Computed values

Within r2SCAN, Hf substituting for Sc in La3Sc (Imm2) (11.1% Hf) is found to have a density of states within about 0.4 eV of the Fermi level of 1.539 states/eV per atom.
Within r2SCAN, a P_C center (next to 3 Si and 1 Ti) in TiSiC2 (R3m, No. 160) (7.14% P doping) (remark: doubtful: the moment doesn't fit the electron count, so bands are partly filled on this k-mesh) is found to have a net spin moment of the cell of 0.556 μB and a largest spin moment on one atom of 0.088 μB.
A (110)-oriented surface of LaB5C (P4mm, No. 99) (8.8-Å-thick slab) was studied in LDA, where its density of states at the Fermi level equals 0.134 states/eV per atom.
In experiments on SiO2 (amorphous), the ionisation energy is 9.4 eV. A (110)-oriented surface of orthorhombic tridymite (silica) (C222_1, No. 20) (13.0-Å-thick slab) was studied in HSE06@PBE, where its ionization potential equals 7.82 eV.
Within r2SCAN, a (100)-oriented surface of Mn2AlAs (P2_1, No. 4) (4.7-Å-thick slab) is found to have a density of states within about 0.2 eV of the Fermi level of 0.568 states/eV per atom, a spin polarisation near the Fermi level of -29.04 % and a largest spin moment on one atom of 3.492 μB.
A sheet of BiSb3Se4Te2 (Pm, No. 6) (2 ML) was studied in PBE+D3(BJ), where its ionization potential equals 5.20 eV.
A (111)-oriented surface of alpha-tungsten (15.6-Å-thick slab) was studied in r2SCAN+SOC, where its density of states at the Fermi level equals 0.394 states/eV per atom.
A Sb_Mo center in ordered W0.5Mo0.5Se2 (P-6m2, No. 187) (1-in-4 replacement) was studied in PET-OMat-S (machine-learned potential) (remark: doubtful: it includes the strain energy of another functional's geometry), where its substitution energy equals 4.54 eV.
Within r2SCAN+SOC, a Bi_Ti center in HfZrTi2N4 (P-1, No. 2) (1-in-8 replacement) is found to have a density of states within about 0.4 eV of the Fermi level of 0.368 states/eV per atom.
As measured, GaSe (P-6m2) has a hole mass of 1.1 m_e (epsilon (AB stacking), in the basal plane, 85 K, ARPES). GaSe (P-6m2) was studied in GLLB-SC, where its hole mass (harmonic mean over directions) equals 0.264 m_e.
Within HSEsol, the (111) surface of vacancy-ordered double perovskite Rb2PdCl6 (Fm-3m) (22.8 Å film) is found to have a calculated smallest direct gap of 2.415 eV.
Within SevenNet-l3i5 (machine-learned potential), a neutral Vac_Zr center (site 1 of 4) in Zr6CN5 (P2/m, No. 10) (relative to the pure elements, supercell of 24 atoms) is found to have a defect formation energy of 3.34 eV.